{"compound": "TiGeSe", "space_group": "P4/nmm", "method": "r2SCAN", "ΔEf [eV atom⁻¹]": -0.86}
{"compound": "NiFe2Si", "space_group": "P4/mmm", "method": "PBEsol", "DOS within ~0.2 eV of EF [states/eV per atom]": 0.664, "average band velocity magnitude at EF [10⁵ m/s]": 2.509, "spin polarisation of the electronic states near the Fermi level [%]": -53.21, "G_VRH [GPa]": 61.02, "Hill-averaged Young's modulus [GPa]": 167.9, "elastic constant C11 [GPa]": 263.5}
{"compound": "V3Ge", "space_group": "Cmcm", "method": "PET-OMAD-S (machine-learned potential)", "G_VRH [GPa]": 84.42, "Hill-averaged Young's modulus [GPa]": 218.9, "Voigt-Reuss-Hill Poisson ratio ν_VRH": 0.297, "longitudinal acoustic velocity (polycrystalline average) [km/s]": 6.390, "speed of sound (shear waves, polycrystal) [km/s]": 3.436, "Debye temperature from elastic wave velocities [K]": 484.6, "measured": "V3Ge (Pm-3n): Debye temperature = 487 K (single crystal, from elastic constants, ultrasonic pulse)"}
{"compound": "C8H2I4O4", "space_group": "C2/m", "system": "under 4.5 GPa", "method": "optB86b-vdW", "calculated energy gap [eV]": 1.66}